How well do first-principles methods describe SrCuP (P63/mmc)?

Lattice constant c: expt.: 8.376 Å (X-ray diffraction) | calculated: LDA 8.357 Å; r2SCAN 8.517 Å; PBEsol 8.433 Å; PBE 8.557 Å
Lattice constant a: expt.: 4.146 Å (X-ray diffraction) | calculated: PBEsol 4.059 Å; LDA 4.025 Å; r2SCAN 4.104 Å; PBE 4.133 Å